Calculated properties

[DFT (r2SCAN)] Ca6SiGeO2 in Imm2, #44: computed lowest direct bandgap = 0.437 eV [lab value: Ca6SiGeO2 (alloy, Pnma): band gap = 0.84 eV (diffuse reflectance)]
[DFT-PBEsol] Al2VTi3C2 in P3m1, #156, biaxially strained by +1% in the (0001) plane: mean atomic volume = 13 A^3/atom
[DFT (LDA)] hcp Cu in P63/mmc, #194, biaxially strained by -2% in the (0001) plane: mean atomic volume = 11 A^3/atom [lab value: unstrained Cu (Fm-3m): volume = 11.58 Å³/atom (diffraction)]
[DFT-PBE] Pt3PdSiGe3 in Pm, #6: mean atomic volume = 17 A^3/atom
[PET-OMat-S (machine-learned potential)] HfSi2O6 in C222, #21: mean atomic volume = 17 A^3/atom
[DFT-PBE] HfCuN2 in P3m1, #156, -3% [0001] uniaxial strain: lattice parameter a = 3.276 Å, c = 5.045 Å, D_calc = 9.565 g/cm³, mean nearest-neighbour distance = 2.004 Å, distance from copper to the closest atom in its first coordination shell = 1.905 Å, distance from copper to the furthest atom in its first coordination sphere = 2.090 Å
[SevenNet-0 (machine-learned potential)] BiHfBaNaO6 in F-43m, #216: mean atomic volume = 15 A^3/atom
[DFT-PBE] Ga2B2N3P in P-6m2 (remark: doubtful: it includes the strain energy of another functional's geometry): formation enthalpy = 1.4 eV/atom
[DFT-PBEsol] Co3Cu2 in P3m1, +2% biaxial strain in the (0001) plane, other dimensions held: DOS within ~0.2 eV of EF = 0.869 states/eV per atom, near-EF spin polarization = -60.90 %, largest local magnetic moment (spin contribution) = 1.663 Bohr magnetons
[DFT-PBEsol] Sc2TiMg in Pmm2, #25, 8 GPa: lattice parameter a = 2.921 Å, lattice constant b = 4.767 Å, c = 5.464 Å, D_calc = 3.537 g/cm³, mean nearest-neighbour distance = 2.921 Å, average of the 12 shortest interatomic distances from the Ti site = 2.988 Å
[PET-MAD-S 1.6+D3(BJ) (machine-learned potential)] NbBiS2Se2, 2D slab, biaxial strain ε∥ = +1.5%: E_strained − E_unstrained = 3.948 meV atom⁻¹, average in-plane stress σ2D (+ tensile, − compressive) = 0.962 N/m
[DFT-PBE] Cs2SnPbCl6 in P4/mmm, -1% biaxial strain in the (001) plane: hole conductivity effective mass (directional harmonic mean) = 0.131 m_e, E_strained − E_unstrained = 1.583 meV atom⁻¹, average of the two in-plane principal stresses (tension taken as positive) = -0.713 GPa
[DFT-PBEsol] LiScSe2 in Imma: formation enthalpy = -1.6 eV/atom
[HSE06@PBE] ordered Ge0.125Si0.875C in P3m1, #156, under uniaxial strain of -2.25% in the [0001] direction, other dimensions fixed: computed lowest direct bandgap = 4.329 eV
[DFT-PBE] WAs2 in C2/m, #12, biaxially strained by -0.8% in the (010) plane: lattice parameter a = 9.093 Å, lattice constant b = 3.371 Å, c = 7.681 Å, D_calc = 10.78 g/cm³, mean nearest-neighbour distance = 2.555 Å, distance from arsenic to the closest atom in its first coordination shell = 2.450 Å [lab value: WAs2 (C2/m): a = 9.079, b = 3.318, c = 7.692 Å (on the paper's own axes)]
[DFT-PBEsol] Cs2Se3 in Cmc21, #36: lattice parameter a = 7.742 Å, lattice constant b = 11.56 Å, c = 8.037 Å, D_calc = 4.641 g/cm³, mean nearest-neighbour distance = 2.851 Å [lab value: a = 8.015, b = 11.406, c = 8.282 Å (diffraction, on the paper's own axes)]
[PW91] GaInNSb in R3m, #160: DOS within ~0.2 eV of EF = 0.205 states/eV per atom
[SevenNet-l3i5 (machine-learned potential)] SnYb3O in Pm-3m, #221: mean atomic volume = 22 A^3/atom [lab value: volume = 22.63 Å³/atom (diffraction)]
[GFN1-xTB (tight binding)] AlB5N6 in R32, #155: mean atomic volume = 10 A^3/atom
[DFT-PBE] GeBiSbTe4, 2D slab: IP = 5.0 eV
[BLYP] cubic SbRb3 in Fm-3m (remark: doubtful: the gap is so narrow that the bands may be inverted): CBM effective mass = 0.07 m_e
[DFT (r2SCAN)] Pb4C3Ge in P-4m2, #115: compression modulus = 70 GPa
[PET-MAD-S 1.6 (machine-learned potential)] Ge3Si3C in Cm, #8: mean atomic volume = 18 A^3/atom
[DFT (r2SCAN)] Ni2Pt2Co3 in I4/mmm, #139: mean atomic volume = 12 A^3/atom